First-principles data

GGA-PBEsol predicts that a silicon (111) surface strained by +3% with phosphorus on two thirds of its sites and CF₃ on the rest has a grafting energy of 0.416 eV per site.
r²SCAN predicts that LaTeF in P4/nmm has a formation energy of -3.02 eV/atom.
r²SCAN gives Ba₃BN₃ in P4/mmm a formation energy of -1.00 eV/atom.
r²SCAN+rVV10 gives AcTcGe(001) in P4/nmm a surface energy of 0.51 J/m2.
r²SCAN predicts that Mg₂Zn₁₁ in Pm3̄ has a magnetic moment of 0.00 μB/atom.
VASP (mBJ) predicts that 1.06 µm of GaInP2, doped to 3e16 cm⁻³ (remark: an upper limit) has a log10 of the tunnelling current at breakdown of -20 A/cm².
r²SCAN gives MgHgO2 in R-3m a density of 8.00 g/cm³, an energy above competing phases of -2 meV/atom and a cohesive energy of 3.65 eV/atom.
r²SCAN gives MgGaAlO₄ in P4₁22 a volume of 9.6 Å³/atom.
VASP (PBE) gives the TiC-gated stack (high-k: 1.8 nm HfO₂, IL: 0.4 nm SiO₂) incorporating 2 N (O plane) and 4 Hf (contact plane) a threshold voltage of -0.0583 V, a channel charge of 16.3 10¹²/cm² and an effective work function of 4.13 eV.
r²SCAN predicts that LaRu₃C(100) in Pm3̄m has a surface energy of 1.94 J/m2.
r²SCAN gives RbCuH2 in R-3m a magnetic moment of 0.00 μB/atom.
r²SCAN predicts that TbCo₂Si₂ in I4/mmm has a volume of 14.5 Å³/atom. As measured, it has a volume of 14.82 Å³/atom (diffraction).
r²SCAN predicts that NaTaO₃ in R3c has a magnetic moment of 0.00 μB/atom.
r²SCAN+rVV10 predicts that ThGeS in I4/mmm has a formation energy of -1.61 eV/atom.
Our DFT code (PBEsol) gives Ru: the Ru(0001) surface with 1 C, 2 N and 2 H added, structure 5b8991 an energy from the start of -4.00 eV.
Our DFT code (PBEsol) predicts that Si:P (55 nm, 3×10²⁰ cm⁻³) on Si:B (5×10¹⁸ cm⁻³) annealed for 10 s at 1080 °C with 5× interstitials has a sheet resistance of 71.8 Ω/sq and an active dopant at the surface of 18.7 10¹⁹ cm⁻³.